Simulation summary

The (110) surface of RuNbO4 (I41md) (9.6 Å film) was studied in PBEsol, where its net magnetization equals 0.09 μB per atom.
Within PBEsol, FePd4(110) surface (I4/m) (4.3 Å film) is found to have a net magnetization of 0.94 μB per atom.
CoCu2Pt (I4/mmm) was studied in PBEsol+SOC, where its net magnetization equals 0.52 μB per atom.
Fe2IrRh6(001) surface (C2/m) (19.3 Å film) was studied in LDA, where its net magnetization equals 0.65 μB per atom.
FeNiPdPt(11-20) surface (R3m) (5.3 Å film) was studied in HSE06, where its net magnetization equals 1.22 μB per atom.
Within rVV10, Co6MgScTi4 (I4/mmm) is found to have a net magnetization of 0.26 μB per atom.
A (001) thin film of CoNi (about 8 Å thick ({10-11} on the underlying hexagonal axes), with Mn for the outermost Co) was studied in r²SCAN, where its net magnetization equals 1.76 μB per atom.
ErGeTi (P4/nmm) was studied in r2SCAN+SOC, where its net magnetization equals 1.16 μB per atom. Experimentally, it has a saturation moment per atom of 2.767 μB (polycrystal, in a saturating field, 2 K, magnetisation isotherm up to 7 T).
Al2B2Co3(100) surface (Cmmm) (5.8 Å film) was studied in vdW-DF-C09 (remark: doubtful: the cells may differ in a second way, such as a distortion that only some of them made, so their differences needn't come from the stated change), where its net magnetization equals 0.09 μB per atom.
Within rVV10, an atomically thin sheet of MoSe6VW (Cm) (1 layer) is found to have a net magnetization of 0.11 μB per atom.
Within r²SCAN, Ba2PtNi (R3m) is found to have a net magnetization of 0.04 μB per atom.
CoF6Pt (R-3) was studied in r²SCAN, where its net magnetization equals 0.38 μB per atom.